DFT results

Crystal; Symmetry; Case; Method; Remark; Result; experimental value
Ti₃C₂Si; No. 194; -; GGA-PBE; -; "lattice constant a 3.073 Å; cell length c 17.73 Å; crystallographic density Dx 4.482 g/cm³; nearest-neighbor distance averaged over all atoms 2.210 Å; shortest center-to-vertex distance in the C coordination polyhedron 2.092 Å; first-shell C bond distance (max.) 2.189 Å"; a = 3.058, c = 17.623 Å (diffraction), density 4.5 g/cm³ (312 MAX phase)
Al2NP; R3m; -1.5% uniaxial strain along [0001]; PET-OMat-S+D3(BJ) (machine-learned potential); -; volume per atom 14.7 Å^3/atom; -
ZrNb₂N₃; No. 71; (100) in-plane biaxial strain of -1.2%; LDA (VWN); -; mean density of states in a window of roughly ±0.2 eV centred on EF 0.390 states/eV per atom; -
Cd4SSeTe2; Pm; +3% biaxial strain in the (001) plane; B3PW91; doubtful: the step to a band edge, which was taken from another method's bands, may not hold here; theoretical E_gap 0.78 eV; -
NbRuAgAl; No. 216; -; GGA-PBE; -; volume per atom 16.0 Å^3/atom; -
PbZnSSe; R3m; on the lattice of PbCdSSe; BLYP; without LO-TO splitting; highest-frequency Γ mode without LO–TO splitting 251 1/cm; -
W₂Al₃; No. 69; -; GGA-PBE; -; mean density of states in a window of roughly ±0.2 eV centred on EF 0.479 states/eV per atom; -
InGaNAs; P3m1; -; PBE+D3; -; volume per atom 19.5 Å^3/atom; -
fluorite-type CoSi₂; -; (001) in-plane biaxial strain of -2%; PET-OMat-S (machine-learned potential); -; lowest zone-center optical phonon frequency (negative if imaginary) 289.8 1/cm; -
Rh; Fm-3m; -; GGA-PBE; -; "mean density of states in a window of roughly ±0.2 eV centred on EF 1.371 states/eV per atom; mean carrier speed at the Fermi energy 5.854 10⁵ m/s; Hill-averaged shear modulus GH 154.5 GPa; Hill-averaged Young's modulus 386.7 GPa; C11 414.1 GPa; C12 182.0 GPa"; shear modulus 153 GPa, Young's modulus 386.4 GPa (298 K), C11 413 GPa (fcc, 300 K), C12 194 GPa (fcc, 300 K)
TiS₂; -; sheet, using the TiSe₂ cell parameters; RPBE; doubtful; lowest zone-center optical phonon frequency (negative if imaginary) 25.87 1/cm; -
GaAl₂PAs₂; No. 119; -; PBE+D3; -; harmonic mean of the directional hole effective masses 0.216 mₑ; -